Calculations on a neutral vacancy on the Te sublattice in BeZnSeTe in Pmm2, #25 (32-atom simulation cell) with LDA yield a calculated widest gap near the Fermi level of 1.505 eV and a calculated gap between filled and empty levels of 1.505 eV. With TASK, we obtain for Si replacing In (next to 1 As and 3 P) in In2Ga2P3As in Cm, #8 (doped with 12.5% silicon) a calculated widest gap near the Fermi level of 1.326 eV and a calculated gap between filled and empty levels of 0.000 eV. Calculations on a neutral Te-on-Hg antisite defect (site 3 of 3) in MgCd3Hg3Te7 in Cm, #8 (42-atom simulation cell) with HSE06 yield a calculated widest gap near the Fermi level of 1.043 eV and a calculated gap between filled and empty levels of 1.043 eV. Calculations on a neutral vacancy on the Al sublattice (site 2 of 3) in InAl3AsSb3 in P1, #1 (32-atom simulation cell) with AK13 yield a calculated widest gap near the Fermi level of 1.486 eV and a calculated gap between filled and empty levels of 0.000 eV. Calculations on Mo replacing Cd in chalcopyrite CdGeAs2 (1 of 8 replaced) with HSE06 yield a calculated widest gap near the Fermi level of 0.388 eV and a calculated gap between filled and empty levels of 0.388 eV. As measured, undoped CdGeAs2 (I-42d) has a band gap of 0.53 eV. Calculations on a sheet of ScSb5Se6Te3 with HSE06 yield a calculated widest gap near the Fermi level of 1.335 eV and a calculated gap between filled and empty levels of 1.335 eV. With HSE06, we obtain for a neutral vacancy on the Zn sublattice in HgZnSTe in I2_12_12_1, #24 (32-atom simulation cell) a calculated widest gap near the Fermi level of 1.386 eV and a calculated gap between filled and empty levels of 1.386 eV. Calculations on Zn replacing B in Mg3BN3 in P4/mmm, #123 (1 of 8 replaced) with HSE06 (remark: doubtful: a hybrid seldom loses a moment, so this one has probably kept a false state from its start) yield a calculated widest gap near the Fermi level of 1.640 eV, a calculated gap between filled and empty levels of 0.000 eV, a net spin moment of the cell of 0.000 μB and a largest spin moment on one atom of 0.000 μB. With M11, we obtain for a neutral vacancy on the Zr sublattice (8-fold site) in Zr3SiO8 in I-42m, #121 (24-atom simulation cell) (remark: doubtful: the moment doesn't fit the electron count, so bands are partly filled on this k-mesh) a calculated widest gap near the Fermi level of 4.547 eV, a calculated gap between filled and empty levels of 0.000 eV, a net spin moment of the cell of 2.75 μB and a largest spin moment on one atom of 0.434 μB. With HSE06, we obtain for a neutral vacancy on the W sublattice (site 2 of 4) in W4MoS7Se3 in Cm, #8 (30-atom simulation cell) (remark: doubtful: the moment doesn't fit the electron count, so bands are partly filled on this k-mesh) a calculated widest gap near the Fermi level of 0.214 eV, a calculated gap between filled and empty levels of 0.000 eV, a net spin moment of the cell of 0.500 μB and a largest spin moment on one atom of 0.177 μB. Calculations on Ge8S3Se3Te2 in Cm, #8 with HISS yield a calculated widest gap near the Fermi level of 1.405 eV and a calculated gap between filled and empty levels of 1.405 eV. With HSE06, we obtain for Te replacing Sb (site 2 of 3) in In2Al3Sb5 in I-4m2, #119 (1 of 15 replaced) a calculated widest gap near the Fermi level of 1.191 eV and a calculated gap between filled and empty levels of 0.000 eV. Calculations on Zn replacing Al (site 1 of 2) in YScAlN3 in P3m1, #156 (1 of 8 replaced) with HSE06 (remark: doubtful: the k-mesh, or the interpolation on it, may be too coarse) yield a calculated widest gap near the Fermi level of 0.861 eV, a net spin moment of the cell of 0.500 μB and a largest spin moment on one atom of 0.040 μB. With DD-RSH-CAM, we obtain for MgB7 in C2/m, #12 a calculated widest gap near the Fermi level of 2.223 eV and a calculated gap between filled and empty levels of 2.223 eV. When MgB7 (Imma) is measured, the band gap is 1.9 eV (single crystal, UV-vis spectroscopy). With r²SCAN, we obtain for chalcopyrite CuAlSe2 a calculated widest gap near the Fermi level of 1.499 eV and a calculated gap between filled and empty levels of 1.499 eV. In experiments on it, the band gap is 2.71 eV (chalcopyrite). With r2SCANh, we obtain for a neutral vacancy on the Hf sublattice in SrHfO3 in R-3c, #167 (30-atom simulation cell) (remark: doubtful: the cell's symmetry or starting geometry may have kept it from a lower structure) a calculated widest gap near the Fermi level of 4.416 eV, a calculated gap between filled and empty levels of 0.000 eV and a largest spin moment on one atom of 0.505 μB. In experiments on undoped SrHfO3 (cubic perovskite, Pm-3m), the band gap is 6.1 eV.